Simulation summary

formula & symmetry & system & theory & mean atomic volume [Å³ per atom] & expt. \\
\hline
cassiterite (SnO2) & - & - & LDA & 12 & volume = 11.97 Å³/atom (diffraction) \\
orthorhombic WV3O8 & Cmmm, orthorhombic & +2% biaxial strain in the (001) plane & PBEsol & 10 & - \\
hexagonal Zr3Rh2Ga4 & P-6, hexagonal & at 16 GPa & rVV10 & 16 & - \\
monoclinic Y4Hf2As5P & Cm, monoclinic & -2.4% uniaxial strain along [010] & MACE-MPA-0 (machine-learned potential) & 22 & - \\